MACE-MPA-0+D3(BJ) (machine-learned potential) gives ZnSn3O4 (Pmm2) ((001) biaxial strain, ε = -2.25%) a volume of 17.6 Å³ per atom. DFT-PBEsol predicts that PbLi2Si (P6_3/mmc) has a volume of 21.7 Å³ per atom. DFT-PBEsol gives ordered In0.5Ga0.5Se (P4/mmm) ((001) biaxial strain, ε = +1.5%) a volume of 22.6 Å³ per atom. DFT-PBE gives TiSnBa2O6 (P4/mmm) (Pmm2 starting configuration) a volume of 13.8 Å³ per atom. SevenNet-0 (machine-learned potential) gives MgO (P6_3mc) a volume of 12.3 Å³ per atom. In experiments on MgO (Fm-3m), the volume is 9.35 Å³/atom (300 K, diffraction). DFT-PBE predicts that Fe16Nd4B3C (P-6m2) has a volume of 13.3 Å³ per atom. SevenNet-0 (machine-learned potential) predicts that Ca2ZrTiO6 (R3m) has a volume of 13.3 Å³ per atom. PET-MAD-S 1.6 (machine-learned potential) predicts that GaBNSb (R3m) (at 9 GPa) has a volume of 14.1 Å³ per atom. DFT-r2SCAN gives W2IrPt (Pmm2) a volume of 15.1 Å³ per atom. PET-OMat-S (machine-learned potential) predicts that Cr2ThSi2 (I4/mmm) ((001) biaxial strain, ε = +3%) has a volume of 17.7 Å³ per atom. PET-OMAD-S (machine-learned potential) gives InSbSe3 (R3m) (under an applied pressure of 8 GPa) a volume of 21.9 Å³ per atom. PBE+D3(BJ) gives 2H-WSe2 ((0001) biaxial strain, ε = +1.2%) a volume of 20.3 Å³ per atom. In the lab, unstrained WSe2 (P63/mmc) shows a volume of 20.15 Å³/atom (diffraction). DFT-PBE predicts that ordered Mg0.2Cd0.2Zn0.6O (R3m) has a volume of 13.1 Å³ per atom. SevenNet-l3i5+D3(BJ) (machine-learned potential) predicts that MgZnO2 (P-6m2) (-1.5% biaxial strain in the (10-10) plane) has a volume of 11.2 Å³ per atom. DFT-PBE gives PbCsClBr2 (P4/mmm) (ε_[100] = -1.5%, uniaxial) a volume of 41.1 Å³ per atom. GFN1-xTB (tight binding) gives SnSi11 (R3) (+1.5% biaxial strain in the (0001) plane) a volume of 23.1 Å³ per atom.